zinc dibromide [P-3m1] / BEEF-vdW / bulk modulus 18 GPa
MoFeIr$_{2}$ [P4/mmm], ε_[001] = -1.2%, uniaxial / DFT-PBEsol / volume 13.2 Å³/atom
CH$_{6}$F$_{6}$N$_{3}$Sb [R-3m] / r2SCAN+D3(BJ) / volume 9.9 Å³/atom
Au$_{8}$InSn$_{2}$ [C2/m] / DFT-PBEsol / formation energy -0.07 eV/atom
CaMgNiGa2 [P4/mmm], at 3 GPa / hybrid DFT (HSE06) / density of states within about 0.2 eV of the Fermi level 0.338 states/eV per atom
Ba$_{2}$Fe$_{2}$OSe$_{2}$Br$_{2}$ [I4/mmm] / DFT-PBEsol / density of states within about 0.2 eV of the Fermi level 0.498 states/eV per atom / spin polarisation near the Fermi level -53.78 % / largest spin moment on one atom 3.319 μB
alpha-Ti [P63/mmc] / WC / volume 16.7 Å³/atom; vs experiment: volume 17.64 Å³/atom (diffraction)
Sr$_{2}$CuGe [R3m] / DFT-PBEsol (remark: doubtful) / density of states within about 0.2 eV of the Fermi level 0.820 states/eV per atom / mean Fermi velocity 2.575 10⁵ m/s